DFT results

PBEsol predicts that PbSi<sub>2</sub>C<sub>3</sub> (space group #156) has an elastic constant C33 of 407.9 GPa and an elastic constant C44 of 93.73 GPa.
PBE predicts that ordered Sc<sub>0.5</sub>Al<sub>0.5</sub>N (space group #156) has an elastic constant C33 of 216.8 GPa, an elastic constant C44 of 62.46 GPa, a Poisson's ratio (Hill average) of 0.318, a longitudinal speed of sound in a polycrystal of 8.661 km/s, a transverse speed of sound in a polycrystal of 4.476 km/s and an elastic Debye temperature of 641.7 K.
PBE gives CoNi<sub>3</sub>Sn<sub>4</sub> (space group #146) an elastic constant C33 of 106.8 GPa and an elastic constant C44 of 11.30 GPa.
PBE gives GaAlSb2 (space group P-4m2) an elastic constant C33 of 74.54 GPa and an elastic constant C44 of 36.85 GPa.
PBEsol predicts that Ba<sub>2</sub>TiZrO<sub>6</sub> (space group #123) (lattice fixed to that of Ba<sub>2</sub>HfZrO<sub>6</sub>) has an elastic constant C33 of 233.2 GPa, an elastic constant C44 of 90.94 GPa, a Poisson's ratio (Hill average) of 0.217, a longitudinal speed of sound in a polycrystal of 6.500 km/s, a transverse speed of sound in a polycrystal of 3.909 km/s and an elastic Debye temperature of 528.5 K.
PBEsol predicts that ordered Mg<sub>0.5</sub>Cd<sub>0.5</sub>Se (space group #166) has an elastic constant C33 of 113.8 GPa and an elastic constant C44 of 36.46 GPa.
PBE+D3(BJ) gives wurtzite ZnSe (space group P63mc) an elastic constant C33 of 120.8 GPa, an elastic constant C44 of 22.00 GPa, a Poisson's ratio (Hill average) of 0.315, a longitudinal speed of sound in a polycrystal of 4.333 km/s, a transverse speed of sound in a polycrystal of 2.250 km/s and an elastic Debye temperature of 264.2 K. Experimentally, ZnSe (F-43m) has a Poisson's ratio of 0.28 (polycrystal, CVD), a longitudinal speed of sound of 4.58 km/s, a transverse speed of sound of 2.46 km/s and a Debye temperature of 276 K.
LDA gives CoBr2 (space group P-3m1) an elastic constant C33 of 37.91 GPa, an elastic constant C44 of 11.01 GPa and a Poisson's ratio (Hill average) of 0.297.
PBE predicts that wurtzite CdS (space group P63mc) has an elastic constant C33 of 84.59 GPa, an elastic constant C44 of 14.91 GPa, a Poisson's ratio (Hill average) of 0.355, a longitudinal speed of sound in a polycrystal of 4.068 km/s, a transverse speed of sound in a polycrystal of 1.929 km/s and an elastic Debye temperature of 217.7 K. Experiment gives it a C33 of 93.61 GPa (hexagonal, single crystal, 298 K), a C44 of 15 GPa (hexagonal, class 6mm), a Poisson's ratio of 0.38 (hexagonal, 293 K, polycrystal average from single-crystal data), a longitudinal speed of sound of 4.25 km/s (single crystal, low temperature, resonant Brillouin scattering), a transverse speed of sound of 1800 m/s (hexagonal, point group 6mm, single crystal, shear mode) and a Debye temperature of 219 K (wurtzite, 0 K).
PBE gives Fe<sub>2</sub>CoAl (space group #123) an elastic constant C33 of 250.3 GPa, an elastic constant C44 of 101.4 GPa and a largest spin moment on one atom of 2.432 μB.
PBE+D3(BJ) predicts that WSeTe (space group #187) has an elastic constant C33 of 69.68 GPa and an elastic constant C44 of 27.09 GPa.
PBEsol gives GaAl<sub>2</sub>N<sub>3</sub> (space group #119) an elastic constant C33 of 277.1 GPa and an elastic constant C44 of 168.6 GPa.
PBEsol gives Y<sub>3</sub>InN<sub>4</sub> (space group #166) an elastic constant C33 of 318.2 GPa, an elastic constant C44 of 89.28 GPa, a Poisson's ratio (Hill average) of 0.253, a longitudinal speed of sound in a polycrystal of 6.845 km/s, a transverse speed of sound in a polycrystal of 3.938 km/s and an elastic Debye temperature of 542.5 K.
PBE predicts that BaZrO2Se (space group P4/mmm) has an elastic constant C33 of 153.5 GPa, an elastic constant C44 of 35.87 GPa, a Poisson's ratio (Hill average) of 0.248, a longitudinal speed of sound in a polycrystal of 5.644 km/s, a transverse speed of sound in a polycrystal of 3.268 km/s and an elastic Debye temperature of 396.1 K.
PBE+D3(BJ) predicts that Al3PAs2 (space group I-4m2) has an elastic constant C33 of 115.5 GPa, an elastic constant C44 of 55.64 GPa, a Poisson's ratio (Hill average) of 0.270, a Vickers hardness (empirical estimate) of 6.429 GPa, a longitudinal speed of sound in a polycrystal of 6.385 km/s and a transverse speed of sound in a polycrystal of 3.587 km/s.
r2SCAN predicts that wurtzite CdTe (space group #186) has an elastic constant C33 of 69.46 GPa, an elastic constant C44 of 11.54 GPa, a Poisson's ratio (Hill average) of 0.347, a longitudinal speed of sound in a polycrystal of 3.214 km/s, a transverse speed of sound in a polycrystal of 1.556 km/s and an elastic Debye temperature of 158.7 K. Measurements on CdTe (F-43m) find a Poisson's ratio of 0.4. Measurements on CdTe (phase not stated) find a Debye temperature of 158 K (bulk value). Measurements on CdTe (zincblende, F-43m) find a longitudinal speed of sound of 3.4 km/s (300 K) and a transverse speed of sound of 1.7 km/s (300 K).
PBEsol gives chalcopyrite ZnGeAs2 (space group I-42d) an elastic constant C33 of 104.5 GPa, an elastic constant C44 of 52.10 GPa, a Poisson's ratio (Hill average) of 0.256, a longitudinal speed of sound in a polycrystal of 4.780 km/s, a transverse speed of sound in a polycrystal of 2.739 km/s and an elastic Debye temperature of 321.2 K. In experiments on it, the transverse speed of sound is 2.73 km/s and the Debye temperature is 263 K (from elastic constants).
PBE predicts that CuAgCl2 (space group P4/mmm) has an elastic constant C33 of 53.67 GPa, an elastic constant C44 of 6.35 GPa, a Poisson's ratio (Hill average) of 0.446, a longitudinal speed of sound in a polycrystal of 3.286 km/s, a transverse speed of sound in a polycrystal of 1.029 km/s and an elastic Debye temperature of 128.5 K.
PBEsol gives ordered Cs<sub>0.5</sub>Na<sub>0.5</sub>F (space group #166) an elastic constant C33 of 57.11 GPa and an elastic constant C44 of 18.85 GPa.
PBEsol gives trigonal Se (space group #152) (remark: doubtful: it relaxed to a cell whose proportions differ from the given one's by over 8%) an elastic constant C33 of 103.2 GPa, an elastic constant C44 of 38.29 GPa, a Poisson's ratio (Hill average) of 0.224, a longitudinal speed of sound in a polycrystal of 3.188 km/s, a transverse speed of sound in a polycrystal of 1.902 km/s and an elastic Debye temperature of 217.2 K. When it is measured, the C33 is 74.1 GPa, the C44 is 14.9 GPa (hexagonal, single crystal, 300 K), the Poisson's ratio is 0.27 (from measured elastic constants, ultrasonic), the longitudinal speed of sound is 3350 m/s, or 3.35 km/s (293 K) and the Debye temperature is 150 K (hexagonal, low-temperature value). When Se (amorphous) is measured, the transverse speed of sound is 0.96 km/s (290 K).
r2SCAN gives hexagonal GaP an elastic constant C33 of 184.9 GPa and an elastic constant C44 of 47.62 GPa.
optB88-vdW predicts that BN (space group #187) has an elastic constant C33 of 40.39 GPa and an elastic constant C44 of 5.97 GPa.
LDA gives litharge-type SnO an elastic constant C33 of 49.68 GPa and an elastic constant C44 of 33.84 GPa.
rev-vdW-DF2 predicts that BP (space group #187) has an elastic constant C33 of 27.60 GPa and an elastic constant C44 of 6.40 GPa.
GFN1-xTB (tight binding) gives TiSi<sub>5</sub>N<sub>8</sub> (space group #82) an elastic constant C33 of 274.9 GPa, an elastic constant C44 of 101.8 GPa and a Poisson's ratio (Hill average) of 0.322.
PBEsol gives NaAgCl<sub>2</sub> (space group #123) an elastic constant C33 of 72.19 GPa and an elastic constant C44 of 9.66 GPa.
PBE+D3(BJ) gives PF<sub>5</sub> (space group #87) an elastic constant C33 of 171.4 GPa, an elastic constant C44 of 7.21 GPa and a Poisson's ratio (Hill average) of 0.259.
revPBE predicts that AuCd (space group #187) has an elastic constant C33 of 157.2 GPa, an elastic constant C44 of 36.72 GPa, a Poisson's ratio (Hill average) of 0.384, a longitudinal speed of sound in a polycrystal of 2.966 km/s, a transverse speed of sound in a polycrystal of 1.285 km/s and an elastic Debye temperature of 159.2 K.
r2SCAN+rVV10 gives 2H-WTe<sub>2</sub> an elastic constant C33 of 44.41 GPa, an elastic constant C44 of 19.09 GPa and a Poisson's ratio (Hill average) of 0.183.
LDA gives BiSbSe<sub>2</sub>Te (space group #160) an elastic constant C33 of 60.34 GPa, an elastic constant C44 of 39.02 GPa and a Poisson's ratio (Hill average) of 0.248.
PBE gives hexagonal WO3 (space group P6/mmm) an elastic constant C33 of 586.4 GPa, an elastic constant C44 of 57.51 GPa, a Poisson's ratio (Hill average) of 0.241, a longitudinal speed of sound in a polycrystal of 7.266 km/s, a transverse speed of sound in a polycrystal of 4.247 km/s and an elastic Debye temperature of 564.7 K. Experimentally, WO3 (phase not stated) has a Debye temperature of 380 K (1 to 55 K, calorimetric, heat capacity).
r2SCAN gives CSi7 (space group P-4m2) an elastic constant C33 of 199.7 GPa, an elastic constant C44 of 92.81 GPa, a Poisson's ratio (Hill average) of 0.215, a Vickers hardness (empirical estimate) of 11.79 GPa, a longitudinal speed of sound in a polycrystal of 9.291 km/s and a transverse speed of sound in a polycrystal of 5.595 km/s.